First-principles data

Q: What does PBEsol give for tetragonal ScPd2Cu (#139) (remark: without LO-TO splitting)?
A: The top zone-centre optical mode is 230 cm-1.

Q: What does SevenNet-0 (machine-learned potential) give for Ti2TaSi2 (P4/mbm) (remark: without LO-TO splitting)?
A: The top zone-centre optical mode is 413 cm-1.

Task: estimate the PET-MAD-S 1.6 (machine-learned potential) result for trigonal Pt3Ag2Cu (#164) (ε_[11-20] = -2%, uniaxial) (remark: without LO-TO splitting).
Answer: top zone-centre optical mode 234 cm-1

Task: estimate the PET-MAD-S 1.6 (machine-learned potential) result for monoclinic CsRbAu2Br2F4 (#8) (at the lattice parameters of CsRbAu2Cl2F4) (remark: without LO-TO splitting).
Answer: top zone-centre optical mode 584 cm-1

Task: estimate the BEEF-vdW result for cubic TiNiCuAl (#216) (P = 8 GPa) (remark: without LO-TO splitting).
Answer: top zone-centre optical mode 324 cm-1

Task: estimate the r2SCAN result for orthorhombic LiGaSeS (#24) (biaxially strained by +1.5% in the (001) plane, cell otherwise fixed) (remark: without LO-TO splitting).
Answer: top zone-centre optical mode 334 cm-1

Task: estimate the PBEsol result for trigonal Al6PAs2Sb3 (#156) (remark: without LO-TO splitting).
Answer: top zone-centre optical mode 416 cm-1

Task: estimate the HSE06 result for hexagonal YPd2Al (#194) (sheared by +3.38% between the [11-20] and [1-100] axes) (remark: without LO-TO splitting).
Answer: top zone-centre optical mode 294 cm-1

Q: What does PBEsol give for tetragonal MgHg4O5 (#87) (at the lattice parameters of MgCd4O5) (remark: without LO-TO splitting)?
A: The top zone-centre optical mode is 440 cm-1.

Q: What does SevenNet-l3i5 (machine-learned potential) give for rhombohedral LaInSe2 (#160) (remark: without LO-TO splitting)?
A: The top zone-centre optical mode is 134 cm-1.

In experiments on MgS (Fm-3m), the highest zone-centre phonon is 240 cm⁻¹ (infrared spectroscopy).
Q: What does PBEsol give for rhombohedral magnesium sulfide (#160) (remark: without LO-TO splitting)?
A: The top zone-centre optical mode is 408 cm-1.

Task: estimate the PBEsol result for tetragonal AuCuHgSiS4 (#82) (remark: without LO-TO splitting).
Answer: top zone-centre optical mode 478 cm-1

Task: estimate the r2SCAN+D4 result for CsLiTeCl6 (P312) (at 8 GPa) (remark: without LO-TO splitting).
Answer: top zone-centre optical mode 386 cm-1

Q: What does PBEsol give for tetragonal RhCu2In (#123) (remark: without LO-TO splitting)?
A: The top zone-centre optical mode is 230 cm-1.

Q: What does rVV10 give for hexagonal hafnium ditelluride (#186) (remark: without LO-TO splitting)?
A: The top zone-centre optical mode is 175 cm-1.

Task: estimate the r2SCAN+D3(BJ) result for monoclinic PtCl3I (#12) ((001)-plane biaxial strain: +1.2%) (remark: doubtful: this method may have relaxed the cell to another structure than the given one; without LO-TO splitting).
Answer: top zone-centre optical mode 332 cm-1